First-principles data

compound & space group & case & theory & remark & result & expt. \\
\hline
Ti$_{4}$NiH$_{5}$ & Cmc2$_{1}$ & - & r2SCAN & - & calculated bandgap energy 0.0 eV & - \\
rock-salt YbS & Fm-3m & - & r2SCAN & - & magnetization M 0.0 μB/atom & - \\
Rb2AuScI6 & Fm-3m & - & r²SCAN+rVV10 & - & electron effective mass 0.41 m_e & - \\
Li$_{2}$Mg$_{2}$S$_{3}$ & R$\bar{3}$m & gap: HSE06, wavelength: 589, thickness: 500 & r²SCAN with independent particles and HSE06's gap, at 589 nm & - & index of refraction at λ = 589 nm (if hν is below the direct bandgap) 2.21; birefringence at 589 nm (if below the direct band gap) 0.004 & - \\
AgI & F-43m & - & r²SCAN+rVV10 & - & V/N 35 Å^3/atom & volume = 34.31 Å³/atom (diffraction) \\
VWP & Pnma & - & r2SCAN & - & magnetization M 0.0 μB/atom & - \\
LiGaPo$_{2}$ & P$\bar{4}$m2 & - & r²SCAN+rVV10 & - & formation energy from the elements -0.5 eV atom⁻¹ & - \\
BeB$_{2}$S$_{4}$ & P4$_{2}$/m & - & r2SCAN & without LO-TO splitting & ω$_{max}$(Γ) 970 cm-1 & - \\
TiPN$_{3}$ & Amm2 & temperature: 300 & Boltzmann equation in PET-MAD, on a structure that the potential relaxed and DFT didn't & - & average κ$_{L}$ at 300 K (MLIP, BTE) 23.36 W/m·K; κ$_{L}$ along the highest-κ$_{L}$ direction (BTE, MLIP, 300 K) 32.42 W/m·K; lowest directional lattice thermal conductivity at 300 K from the Boltzmann transport equation with a machine-learning interatomic potential 13.75 W/m·K; MLIP-based Boltzmann-transport lattice thermal conductivity anisotropy (highest/lowest direction) at 300 K 2.36; mean lattice contribution to the thermal conductivity at 300 K with all elements monoisotopic (Boltzmann equation, machine-learnt potential) 23.56 W/m·K; mode-averaged relative phonon linewidth ⟨Γ/ω⟩ (MLFF + BTE, 300 K) 1.3 % & - \\
YBi$_{2}$S$_{4}$Br & C2/m & - & r²SCAN+rVV10 & - & V/N 25 Å^3/atom & - \\
TlSnBrF$_{2}$ & Ima2 & - & HSE06 & - & calculated minimum direct band gap 3.74 eV & - \\
Li$_{4}$ZnO$_{3}$ & I$\bar{4}$m2 & - & the Wannier-Mott model (on r²SCAN's masses and permittivity) & - & Wannier–Mott exciton Rydberg energy Ry* 0.570 eV; Wannier exciton Bohr radius a$_{X}$ 4.0 Å & - \\